According to r2SCAN+U, ScVO4 [Cmcm, No. 63] has a calculated band gap of 3.48 eV. In experiments on ScVO4 (I41/amd), the optical gap is 3.49 eV (77 K, lowest band of the luminescence excitation spectrum).
At the PBEsol level, the (110) facet of TiZn2Ge [P4/mmm, No. 123] shows a surface energy of 1.40 J/m2.
At the r²SCAN level, Cu3GaS4 [I-42m] shows a shear modulus of 27 GPa and a Young's modulus of 72 GPa.
At the HSE06 level, Sr7CoMn4Sb4O24 [P1, No. 1] shows a density of 5.93 g/cm³ and an energy above competing phases of 45 meV/atom.
At the r²SCAN level, the (100) facet of perovskite LaTmO3 (remark: 4f levels left out) shows an ionization potential of 5.51 eV.
At the the study of a defect (r2SCAN, against HSE06's band edges) level, the Zn_i defect in Zr3TiO8 [I-42m, No. 121] shows a defect's formation energy in mid-gap, under the growth that favours it of 1.30 eV and an interstitial's formation energy in mid-gap, from its element of 1.30 eV.
According to HSE06, C2SO4F4 [P21/c, No. 14] has a calculated band gap of 8.48 eV.
At the the RPA on formation and cohesion (on r2SCAN's orbitals) level, C54 TiSi2 [Fddd, No. 70] shows a cohesive energy by the RPA of 4.97 eV per atom.